BaFe4Sb12 (Im-3): calculated and measured properties

### Lattice constant a
| source | value | notes |
|---|---|---|
| DFT (PBE) | 9.24 Å | calculated |
| DFT (PBEsol) | 9.103 Å | calculated |
| DFT (r2SCAN) | 9.214 Å | calculated |
| lab | 9.18 Å | powder, 3 K, diffraction |
| lab | 9.201 Å | polycrystal, powder X-ray diffraction |
| lab | 9.2 Å | filled skutterudite |
| lab | 9.202 Å | filled skutterudite |

### Band gap
| source | value | notes |
|---|---|---|
| DFT (PBEsol) | 0.00 eV | calculated |
| r2SCAN+rVV10 | 0.00 eV | calculated |
| DFT (PBE) | 0.00 eV | calculated |
| DFT (r2SCAN) | 0.00 eV | calculated |
| RPBE | 0.00 eV | calculated |
| lab | 0 eV | filled skutterudite, a metal, no gap |